compound	symmetry	case	functional	remark	result	measured
Bi4Te3S3	-	sheet	DFT (PBEsol)	-	EA 5.11 eV	-
(010)-oriented orthorhombic cadmium stannate surface	-	film thickness 10.0 Å	DFT (PBEsol)	-	IP 5.99 eV	-
KNi2Se2	I4/mmm	-	DFT (PBEsol)	-	lattice constant a 3.876 Å; lattice parameter c 12.81 Å; density 5.428 g/cm3; average distance from each atom to its closest neighbor 2.542 Å; shortest interatomic contact 2.347 Å	a = 3.909, c = 13.412 Å (300 K, diffraction)
(110)-oriented MnCoAlSi surface	F4̄3m	film thickness 7.9 Å	DFT (r2SCAN)	doubtful: it includes the strain energy of another functional's geometry	E_surf 2.29 J/m²	-
indium bismuthide	P6₃/mmc	-	DFT (PBE)	-	N(E) within ~0.2 eV of EF 0.593 states/eV per atom	-
PbZnSeTe	R3m	-	PET-MAD-S 1.6+D3(BJ) (machine-learned potential)	-	min. optical phonon freq. at Γ (imag. as negative) 25.71 cm^-1	-
PbZnS2	R-3m	Bi substituting for Pb, under -4.5% of biaxial strain in the (0001) plane (on the ordered crystal's own axes), 1 in 8	DFT-LDA	-	ΔE_sub 1.14 eV	-
(0001)-oriented MoSnSi surface	P3₂12	film thickness 11.7 Å	vdW-DF-cx	-	work function Φ 4.14 eV	-
(100)-oriented perovskite lanthanum lutetium oxide surface	-	film thickness 9.0 Å	PBE+D3(BJ)	-	IP 5.22 eV	-
InAl₃P₃As	Cm	-	GFN1-xTB (tight binding)	-	cell volume per atom 22.6 A^3/atom	-
Al₈C₃Si₂Ge	Cm	-	DFT (PBE)	-	N(E) within ~0.4 eV of EF 0.194 states/eV per atom	-
Hf2GeSiO8	I-4	neutral F interstitial, 24-atom cell	DFT (PBEsol)	-	calculated widest DOS gap near the Fermi level EF 3.727 eV; calculated E_gap (HOMO-LUMO) 0.377 eV	-